TiRh2Sn in I4/mmm, No. 139 by r2SCAN meta-GGA -> energy of formation -0.79 eV/atom
CaAu2Zn2Ga2 in R-3m by r2SCAN meta-GGA -> energy of formation -0.41 eV/atom
Sb2Te2O7 in C2/m by MACE-MPA-0+D3(BJ) (machine-learned potential) -> energy of formation -1.34 eV/atom
In4HgTe3 in P2/c by BEEF-vdW (remark: doubtful: it includes the strain energy of another functional's geometry) -> energy of formation -0.19 eV/atom
Zr2Co2Cu in P4/mbm, No. 127 by r2SCAN meta-GGA -> energy of formation -0.11 eV/atom
TiNiCo6 in Fm-3m, No. 225 by MACE-MPA-0 (machine-learned potential) -> energy of formation -0.08 eV/atom
Mg2Pd2In3 in C2/m, No. 12 by HSE06 hybrid DFT (remark: doubtful: it includes the strain energy of another functional's geometry) -> energy of formation -0.55 eV/atom
Sc2TaNbO8 in Immm by DFT (PBEsol) -> energy of formation -3.19 eV/atom
Y4HfN5 in I4/m, No. 87 by PET-OMat-S (machine-learned potential) -> energy of formation -1.82 eV/atom
MgZrPd2 in P4/mmm, No. 123 by DFT-LDA (remark: doubtful: it includes the strain energy of another functional's geometry) -> energy of formation -0.66 eV/atom
Nb3HfO8 in Pmmm, No. 47 by r2SCAN meta-GGA -> energy of formation -3.03 eV/atom
K2O6ICl in Pm, No. 6 by AM05 (remark: doubtful: it includes the strain energy of another functional's geometry) -> energy of formation -0.84 eV/atom
CaMgSbI in R-3m, No. 166, freestanding sheet, 1L by r2SCAN+D3(BJ) -> energy of formation -1.32 eV/atom
La2Ag2O5 in C2/m, No. 12 by DFT (PBEsol) -> energy of formation -2.02 eV/atom
BaSrAg4Sn2S4Se4 in P2, No. 3 by SCAN+rVV10 (remark: doubtful: it includes the strain energy of another functional's geometry) -> energy of formation -0.84 eV/atom
NbSn2Te4Se2 in C2/m by r2SCAN+D3(BJ) -> energy of formation -0.34 eV/atom
Sc3RhGaAl2Sn2 in Amm2, No. 38 by HSE06 hybrid DFT -> energy of formation -0.81 eV/atom
Ag6BiSbS4Se4 in P1 by DFT-LDA (remark: doubtful: it includes the strain energy of another functional's geometry) -> energy of formation -0.01 eV/atom
Co2AlSi in Fm-3m, No. 225 by r2SCAN meta-GGA -> energy of formation -0.53 eV/atom
ScPd4ZnGa2 in Immm, No. 71 by DFT-LDA (remark: doubtful: it includes the strain energy of another functional's geometry) -> energy of formation -0.71 eV/atom
ZrNbTa2SiGe in Imm2 by r2SCAN meta-GGA -> energy of formation -0.58 eV/atom
SrCaN4 in C2, No. 5 by DFT (PBEsol) -> energy of formation -0.63 eV/atom
Ti4MoCo3 in P4/mmm, No. 123 by PET-OMat-S (machine-learned potential) -> energy of formation -0.32 eV/atom
Pt2AuZn6 in C2/m, No. 12 by PET-MAD-S 1.6 (machine-learned potential) -> energy of formation -0.37 eV/atom
Cu4AlGa2BS8 in C2 by DFT (PBEsol) (remark: doubtful: it relaxed to a cell whose proportions differ from the given one's by over 8%) -> energy of formation -0.60 eV/atom
Zr2TiSnO8 in Pmma, No. 51 by MACE-MPA-0 (machine-learned potential) -> energy of formation -2.96 eV/atom
Ca2ScIn3O8 in Cm, No. 8 by SevenNet-0 (machine-learned potential) -> energy of formation -2.36 eV/atom
SrZnSn2 in P21/m by r2SCAN meta-GGA -> energy of formation -0.46 eV/atom
AlGaSiO5 in Cmc21, No. 36 by vdW-DF-cx (remark: doubtful: it includes the strain energy of another functional's geometry) -> energy of formation -2.64 eV/atom
BaCu2Si in Pmmn, No. 59 by OFR2 (remark: doubtful: it includes the strain energy of another functional's geometry) -> energy of formation -0.28 eV/atom
La2Sc2Bi2P in I4/mmm, No. 139 by optPBE-vdW (remark: doubtful: it includes the strain energy of another functional's geometry) -> energy of formation -1.02 eV/atom
V2AlC in R3m, No. 160 by HSE06 hybrid DFT (remark: doubtful: it includes the strain energy of another functional's geometry) -> energy of formation -0.63 eV/atom; vs measured: V2AlC (P63/mmc): formation enthalpy -188.3 kJ/mol (298 K, from measured equilibrium temperature)